Computed values

* Heusler FeCo2Si, +2.25% equibiaxial strain in (001), other strain components zero: r2SCAN+SOC density of electronic states g(E) within roughly 0.2 eV on either side of the Fermi level 0.165 states/eV per atom, largest on-site spin moment 3.123 Bohr magnetons, maximum magnitude of the site-projected orbital moment 0.039 Bohr magnetons; vs experiment: unstrained FeCo2Si (L2_1 full Heusler, Fm-3m): ordered moment 2.6 μB (for Fe, 300 K, XMCD at L2)
* tetragonal In2Au [I4/mcm, no. 140]: TM density of electronic states g(E) within roughly 0.2 eV on either side of the Fermi level 0.368 states/eV per atom
* TaV2C2 [R-3m]: r2SCAN+SOC density of electronic states g(E) within roughly 0.2 eV on either side of the Fermi level 0.493 states/eV per atom
* monoclinic TaRu2ZrN4 [P2/m, no. 10]: GGA-PBEsol density of electronic states g(E) within roughly 0.2 eV on either side of the Fermi level 0.377 states/eV per atom, G_Hill 154.3 GPa, Young's modulus E in the Hill approximation 399.7 GPa, Voigt-Reuss-Hill Poisson ratio ν_VRH 0.295, aggregate compressional wave velocity V_P 6.995 km/s, transverse sound velocity v_t of the polycrystalline aggregate 3.769 km/s
* cubic SnAuPd [F-43m, no. 216]: GAM density of electronic states g(E) within roughly 0.2 eV on either side of the Fermi level 0.501 states/eV per atom, mean Fermi velocity ⟨v_F⟩ 8.515 10⁵ m/s, Drude ħω_p (rms average over x, y and z) 6.546 eV, direction-averaged resistivity scaling figure of merit (ρ_0λ) 9.992 10⁻¹⁶ Ω m²
* tetragonal Cu2AlNi [I-4m2, no. 119]: WC density of electronic states g(E) within roughly 0.2 eV on either side of the Fermi level 0.433 states/eV per atom, mean Fermi velocity ⟨v_F⟩ 6.597 10⁵ m/s
* trigonal Ga2V3TaC2 [P3m1, no. 156]: r2SCAN+SOC density of electronic states g(E) within roughly 0.2 eV on either side of the Fermi level 0.548 states/eV per atom
* Al3B2P4Sb [R3m], on the lattice of Al3B2As4Sb: LDA density of electronic states g(E) within roughly 0.2 eV on either side of the Fermi level 0.127 states/eV per atom